Benchmark for (C4H6O2N2)(C2H2O4)·2H2O (P-1)

Volume. Calculations give 8.718 Å³/atom with r²SCAN+D3(BJ)-ATM, 8.772 Å³/atom with HSE06+D3, 8.643 Å³/atom with r²SCAN+D3(BJ), 8.52 Å³/atom with r²SCAN+rVV10, 8.771 Å³/atom with PET-OMat-S+D3(BJ) (machine-learned potential) and 8.796 Å³/atom with rVV10. In the lab it is 8.99 Å³/atom (120 K, diffraction).